DFT results

When RuNi (R-3m) is calculated with DFT (r2SCAN), the cell volume per atom is 12 Å³/atom.

Measurements on CsCdCl3 (Pm-3m) find a volume of 28.12 Å³/atom (diffraction). We ran DFT (r2SCAN) on cubic cesium cadmium chloride (Pm-3m, no. 221) and found that its cell volume per atom is 29 Å³/atom.

We ran DFT (PBEsol) on AgCu4NiSn2 (Pm, no. 6) (ε_biax = -0.8% in the (010) plane) and found that its cell volume per atom is 14 Å³/atom.

When unstrained YTaO4 (P2/c) is measured, the volume is 12.21 Å³/atom (diffraction). We ran DFT (LDA) on M'-yttrium tantalate (P2/c, no. 13) (ε_biax = -2.25% in the (001) plane) and found that its cell volume per atom is 11 Å³/atom.

When Ga3Al3Sb5P (P3m1, no. 156) is calculated with PET-OMat-S (machine-learned potential), the cell volume per atom is 29 Å³/atom.

When Cd2MnO4 (Fmmm, no. 69) (pressure: 2.5 GPa) is calculated with MACE-MPA-0 (machine-learned potential), the cell volume per atom is 12 Å³/atom.

When CaAuAs (P63/mmc) is calculated with DFT (PBEsol), the cell volume per atom is 22 Å³/atom.

We ran DFT (PBEsol) on Nb2S5 (I4/mmm, no. 139) (pressure: 4 GPa) and found that its cell volume per atom is 31 Å³/atom.